First-principles data

1. HfZrO4 (space group P-4m2), +1.2% biaxial strain in the (100) plane: HSE06@PBE calculated band gap 6.27 eV
2. CoNiAl2 (space group P4/mmm), at 1.5 GPa: PBEsol volume 11.4 Å³/atom
3. Ca2SnZrO6 (space group Fm-3m): MACE-MPA-0 (machine-learned potential) volume 13.9 Å³/atom
4. tetragonal BaS$_2$ (space group I4/mmm, tetragonal): r²SCAN volume 28.9 Å³/atom; vs measured: BaS2 (C2/c): volume = 29.04 Å³/atom (diffraction)